DFT results

At the GW (G0W0 from PBEsol) level, Ga3PAs2 (space group Imm2) (-2.25% uniaxial strain along [001]) shows a calculated smallest direct gap of 1.327 eV.

At the PBEsol level, MnZnTe2 (space group P-4m2) (remark: not the ground state) shows a density of 5.393 g/cm³, a mean distance to the nearest neighbour of 2.647 Å, a lattice constant a of 4.330 Å, a lattice constant c of 6.167 Å and a shortest distance from Zn to another atom of 2.636 Å.

At the PBE+D3(BJ) level, PbPtS4 (space group P-3m1) (on the lattice of SnPtS4) shows a lowest optical phonon at the zone centre (negative if imaginary) of 28.88 cm⁻¹.

According to r2SCAN, Cd8S4Se3Te (space group P3m1) has an energy of formation of -0.7 eV per atom.

According to GFN1-xTB (tight binding), InGa2N3 (space group P63mc) has a bulk modulus of 91 GPa.

According to PBEsol, Zn4Sb2S (space group P4/mmm) has a volume of 22 Å³ per atom.

According to LAK, RuPtS4 (space group Cmmm) has a density of states within about 0.2 eV of the Fermi level of 0.797 states/eV per atom.

According to PBEsol, TiMoN2 (space group P-3m1) (at 15 GPa) (remark: without LO-TO splitting) has a top optical phonon of 670 cm⁻¹.

According to SevenNet-0 (machine-learned potential), TaW2 (space group Fmmm) (-0.75% biaxial strain in the (001) plane) has an energy relative to the unstrained cell of 1.478 meV/atom and a mean in-plane stress, positive in tension of -1.908 GPa.

According to SevenNet-l3i5+D3(BJ) (machine-learned potential), löllingite-type RuAs2 (+3% biaxial strain in the (001) plane, other dimensions held) has a lowest optical phonon at the zone centre (negative if imaginary) of 87.95 cm⁻¹.

According to LDA, Ga4Al2Sb2PN3 (space group Pm) (+2.4% uniaxial strain along [001], other dimensions held) has a density of states within about 0.4 eV of the Fermi level of 0.224 states/eV per atom.

According to PBEsol, KFe2As2 (space group I4/mmm) (-1% uniaxial strain along [100]) has a net moment of 0.3 μB per atom.

According to LAK, WMoN (space group I41md) (+2% uniaxial strain along [110]) has a density of states within about 0.2 eV of the Fermi level of 0.544 states/eV per atom.

According to r2SCAN, In3Cu5O4 (space group C2) has a shortest distance from O to its first shell of neighbours of 1.812 Å and a longest distance from O to its first shell of neighbours of 1.879 Å.

At the PET-MAD-S 1.6 (machine-learned potential) level, body-centered cubic Ni (at 2.5 GPa) shows a volume of 10 Å³ per atom. Measurements on Ni (Fm-3m) at ambient pressure find a volume of 10.94 Å³/atom (293 K, diffraction).

At the SevenNet-0 (machine-learned potential) level, rhombohedral KIO3 (space group R3m) (started as R3m) shows an energy of formation of -1.0 eV per atom. In experiments on KIO3 (P1), the formation enthalpy is -501.4 kJ/mol, or -1.039 eV/atom (298 K).

At the SevenNet-l3i5 (machine-learned potential) level, PtAuSi2 (space group P21/m) shows a volume of 17 Å³ per atom.

At the HSE06 level, HfSnO4 (space group P-3m1) shows a calculated smallest direct gap of 3.889 eV.

According to PBEsol, ilmenite-type NaBiO3 (at 1.5 GPa) has a volume of 14 Å³ per atom. Experiment gives NaBiO3 (R-3) at ambient pressure a volume of 14.31 Å³/atom (diffraction).

According to PBEsol, GaB3As3Sb (space group Pmm2) has an energy of formation of 0.1 eV per atom.

According to r2SCAN+rVV10, MoSTe (space group R3m) has an energy of formation of -0.6 eV per atom.

According to SevenNet-l3i5 (machine-learned potential), MnFePtNi (space group Pmmm) has an energy of formation of -0.2 eV per atom.

At the PET-OMat-S (machine-learned potential) level, In4ScAlN6 (space group P3m1) (remark: without LO-TO splitting) shows a top optical phonon of 715 cm⁻¹.

According to LDA, Na2TaNbO6 (space group Amm2) has a volume of 16 Å³ per atom.

At the PET-OMat-S (machine-learned potential) level, Co2CuIn (space group P3m1) shows a volume of 14 Å³ per atom.

According to LDA, Zn4Se3Te (space group P3m1) has an elastic constant C13 of 38.04 GPa, an elastic constant C33 of 128.1 GPa, an elastic constant C44 of 23.76 GPa, a Poisson's ratio (Hill average) of 0.308, a longitudinal speed of sound in a polycrystal of 4.316 km/s and a transverse speed of sound in a polycrystal of 2.273 km/s.

At the PBEsol level, AuAl (space group R-3m) shows a volume of 17 Å³ per atom.

At the LDA level, Sc2GaAlO6 (space group P-6m2) (-3% biaxial strain in the (0001) plane) shows a strain normal to the (0001) plane of 2.882 %.

According to PBEsol, YAlO3 (space group I4/mcm) (at 16 GPa) has a lattice constant a of 5.059 Å, a lattice constant c of 7.303 Å, a density of 5.824 g/cm³, a mean distance to the nearest neighbour of 1.922 Å and a mean distance from the Y site to its 4 nearest neighbours of 2.282 Å. As measured, YAlO3 (Pnma) at ambient pressure has a density of 5.37 g/cm³ (298 K, Ce-activated).

At the PBE level, MgZn2S2Se (space group P3m1) (-3% biaxial strain in the (0001) plane) shows a calculated smallest direct gap of 1.576 eV.

According to PBE, a sheet of TiSeTe has a calculated smallest direct gap of 0.572 eV.

According to TASK, Cd3ZnSe4 (space group P3m1) (-2.25% biaxial strain in the (0001) plane) has a calculated smallest direct gap of 2.012 eV.